DFT results

According to revTPSS, an atomically thin sheet of Ge$_{3}$Sb$_{6}$Se$_{2}$STe$_{9}$ (remark: doubtful: it includes the strain energy of another functional's geometry) has a ΔE$_{f}$ of -0.14 eV/atom.
At the SevenNet-0 (machine-learned potential) level, SnPbSi$_{4}$Ge$_{6}$ (Cm, no. 8) shows a ΔE$_{f}$ of 0.08 eV/atom.
According to HSEsol, an atomically thin sheet of 1T-tin diselenide (2 monolayers) has a CBM depth below vacuum of 5.27 eV. In the lab, SnSe2 (P-3m1) shows an electron affinity of 5.18 eV (n-type).
At the r²SCAN level, a silicon substitutional on arsenic (SiAs) in icosahedral boron arsenide (B$_{6}$As) (1-in-4 replacement) (remark: doubtful: it includes the strain energy of another functional's geometry) shows a substitution energy E$_{sub}$ of 1.79 eV.
At the PBE+D3(BJ) level, Al$_{8}$AsP$_{3}$Sb$_{4}$ (R3m, no. 160) shows a hole effective mass (harmonic mean over directions) of 0.227 mₑ.
At the PET-OMat-S (machine-learned potential) level, the (0 1 0) surface plane of Pb$_{6}$S$_{5}$Se (C2/m, no. 12) (film thickness 12.6 Å) shows a specific surface energy of 0.29 J m⁻².
At the r2SCAN+D3(BJ) level, the (1 1 0) surface plane of c-boron phosphide (film thickness 6.4 Å) shows a theoretical lowest direct band-gap energy E$_{dir}$ of 1.829 eV. Experiment gives BP (F-43m) a smallest direct gap of 4.25 eV (film, photo- and electroreflectance).
According to vdW-DF-C09, an atomically thin sheet of WV$_{2}$MoO$_{10}$ (P$\bar{4}$, no. 81) (2 monolayers) has a maximum site-projected spin moment of 0.864 Bohr magnetons.
At the PBE level, a neutral Ga vacancy in GaAlPSb (R3m) (28-atom cell) shows a mean outward relaxation of the nearest neighbours around the defect of -0.344 Å and a largest displacement of a host atom of 0.446 Å.
According to PBEsol, the (11$\bar{2}$0) surface plane of SrMg$_{2}$N$_{2}$ (P$\bar{3}$m1, no. 164) (film thickness 5.5 Å) (remark: doubtful: it includes the strain energy of another functional's geometry) has a specific surface energy of 1.67 J m⁻².
At the WC level, the (1 1 0) surface plane of YAlSi (Cmcm, no. 63) (film thickness 11.1 Å) shows a N(E) within ~0.2 eV of E$_{F}$ of 0.457 states/eV per atom.
At the PBE level, the (1 0 0) surface plane of WMoSi$_{4}$ (C2/m, no. 12) (film thickness 12.2 Å) shows a N(E) within ~0.2 eV of E$_{F}$ of 0.458 states/eV per atom.